First-principles data

BiMg₂VO₆ (space group Cmcm, no. 63) was studied in hybrid DFT (HSE06), where its calculated min. direct gap equals 4.68 eV.

Sc2TiO5 (space group Cmc21) was studied in r2SCAN+U, where its calculated min. direct gap equals 3.88 eV.

Within hybrid DFT (HSE06), Cu2Al2Te3Se (space group C2) is found to have a calculated min. direct gap of 2.05 eV and a calculated E_g^SOC of 1.89 eV.

Ta₃O₇F (space group Cmmm, no. 65) was studied in r2SCANh, where its calculated min. direct gap equals 3.25 eV, its calculated E_g^SOC equals 2.75 eV, its D_calc equals 7.22 g cm⁻³ and its energy relative to competing phases equals 73 meV/atom.

BaAl2O4 (space group P63) was studied in hybrid DFT (HSE06), where its calculated min. direct gap equals 5.77 eV.

MgIrF₆ (space group R3̄, no. 148) was studied in hybrid DFT (HSE06), where its calculated min. direct gap equals 2.19 eV.

Rb₂C₂O₄ (rubidium oxalate) (space group Pbam, no. 55) was studied in hybrid DFT (HSE06), where its calculated min. direct gap equals 4.69 eV and its calculated E_g^SOC equals 4.69 eV.

Within hybrid DFT (HSE06), CsGdSiS₄ (space group P2₁2₁2₁, no. 19) is found to have a calculated min. direct gap of 3.96 eV.

Within hybrid DFT (HSE06), Ca₂OSe (space group Pmmn, no. 59) is found to have a calculated min. direct gap of 3.20 eV, a D_calc of 3.54 g cm⁻³ and an energy relative to competing phases of 48 meV/atom.

CsV₃O₈ (cesium trivanadate) (space group P2₁/m, no. 11) was studied in hybrid DFT (HSE06), where its calculated min. direct gap equals 3.62 eV and its calculated E_g^SOC equals 3.47 eV.

InGa2Te3 (space group C2/m) was studied in hybrid DFT (HSE06), where its calculated min. direct gap equals 1.80 eV.

Within hybrid DFT (HSE06), RbCrSnS₄ (space group Pm, no. 6) is found to have a calculated min. direct gap of 2.38 eV.

Ba₂MnTe₃ (space group Pnma, no. 62) was studied in hybrid DFT (HSE06), where its calculated min. direct gap equals 2.09 eV.

Within DFT (r2SCAN), CdGaON (space group Pmn2₁, no. 31) is found to have a calculated min. direct gap of 0.90 eV.

CdBeS₂ (space group Pna2₁, no. 33) was studied in hybrid DFT (HSE06), where its calculated min. direct gap equals 3.64 eV.

CaMn2O4 (space group Pbcm) was studied in hybrid DFT (HSE06), where its calculated min. direct gap equals 3.76 eV.

Within DFT (r2SCAN), orthorhombic calcium bismuth tantalate is found to have a calculated min. direct gap of 3.46 eV.

Ti₂Sn₃O₁₀ (space group Cmmm, no. 65) was studied in DFT (r2SCAN), where its calculated min. direct gap equals 2.33 eV.

Bi4Ta2O11 (space group P-1) was studied in hybrid DFT (HSE06), where its calculated min. direct gap equals 4.08 eV.

Within hybrid DFT (HSE06), TiGeO₄ (space group I4₁/amd, no. 141) is found to have a calculated min. direct gap of 4.45 eV.

Within hybrid DFT (HSE06), langasite-type BTGS is found to have a calculated min. direct gap of 5.74 eV and a calculated E_g^SOC of 5.62 eV.

Within hybrid DFT (HSE06), Lu₂V₂O₇ (space group C2/m, no. 12) is found to have a calculated min. direct gap of 1.38 eV and a calculated E_g^SOC of 1.17 eV.

rhombohedral dysprosium oxyfluoride was studied in hybrid DFT (HSE06) (remark: 4f levels left out), where its calculated min. direct gap equals 6.66 eV.

B3 beryllium telluride was studied in hybrid DFT (HSE06), where its calculated min. direct gap equals 4.48 eV. When it is measured, the smallest direct gap is 4.1 eV (298 K).

Ti₃Sn₇O₂₀ (space group Cmmm, no. 65) was studied in hybrid DFT (HSE06), where its calculated min. direct gap equals 3.23 eV and its calculated E_g^SOC equals 3.24 eV.

ordered CdTe₀.₈S₀.₂ (space group Imm2, no. 44) was studied in hybrid DFT (HSE06), where its calculated min. direct gap equals 1.37 eV.

Within hybrid DFT (HSE06), CdGa₄Sb₄Se (space group R3m, no. 160) is found to have a calculated min. direct gap of 0.57 eV.

Pm₂Se₃ (space group Pnma, no. 62) was studied in hybrid DFT (HSE06) (remark: 4f levels left out), where its calculated min. direct gap equals 0.93 eV and its calculated E_g^SOC equals 0.86 eV.

Within r2SCANh, KTlBr₄ (space group Pnna, no. 52) is found to have a calculated min. direct gap of 2.90 eV, a calculated E_g^SOC of 2.78 eV, a D_calc of 4.23 g cm⁻³ and an energy relative to competing phases of -37 meV/atom.

Bi₂Ga₄O₉ (space group Pbam, no. 55) was studied in hybrid DFT (HSE06), where its calculated min. direct gap equals 4.28 eV and its calculated E_g^SOC equals 4.08 eV. In the lab, Bi2Ga4O9 (Pbam) shows a band gap of 2.75 eV (powder).

Within hybrid DFT (HSE06), InGeSe₃ (space group R3̄, no. 148) is found to have a calculated min. direct gap of 1.81 eV.

Within hybrid DFT (HSE06), ThTiO₄ (space group I4₁/amd, no. 141) is found to have a calculated min. direct gap of 5.80 eV, a calculated E_g^SOC of 5.46 eV, a D_calc of 6.44 g cm⁻³ and an energy relative to competing phases of 19 meV/atom.